Calculated properties

compound & symmetry & case & functional & volume [Å³/atom] & expt. \\
\hline
Sn$_2$PbSTe$_2$ & Cm & - & r2SCAN & 31.2 & - \\
ReMoS$_3$Te & P3m1 & - & rVV10 & 19.9 & - \\
PbTa$_2$O$_6$ & P4/mmm & uniaxial strain ∥ [001]: +0.75% & r2SCAN & 13.9 & - \\
CdZnAl$_3$InO$_8$ & Cm & - & SevenNet-l3i5 (machine-learned potential) & 11.3 & - \\
YRhC2 & Amm2 & - & PBEsol & 13.0 & - \\
SiSe$_2$ & P6$_3$22 & - & N12 & 33.3 & SiSe2 (Ibam): volume = 28.25 Å³/atom (diffraction) \\
Hg2SeTe & I-42d & - & HSE06 & 32.3 & - \\
Pb$_2$MgSSe$_2$ & Imm2 & - & PET-OMat-S (machine-learned potential) & 26.0 & - \\
3C-AlN & - & uniaxial strain ∥ [110]: -2% & PBEsol & 10.4 & unstrained AlN (P63mc): volume = 10.43 Å³/atom (diffraction) \\
MgZrN$_2$ & R$\bar{3}$m & - & B1WC & 11.2 & - \\
Si2N2O & Cmc21 & -0.8% biaxial strain in the (100) plane & OFR2 & 11.8 & unstrained Si2N2O (Cmc21): volume = 11.76 Å³/atom (diffraction) \\
CaScZn$_4$ & Pmmm & - & r2SCAN+D3(BJ) & 18.3 & - \\
ZrHf$_2$C$_2$ & Immm & - & PBEsol & 14.9 & - \\
Ba$_2$ZnTe$_2$F$_2$ & P$\bar{4}$m2 & - & SevenNet-0 (machine-learned potential) & 27.5 & - \\
PtPdIn & C2/m & - & optPBE-vdW & 17.3 & - \\
LaLuCu2O2Se2 & P4mm & -1% biaxial strain in the (100) plane & PBEsol & 16.1 & - \\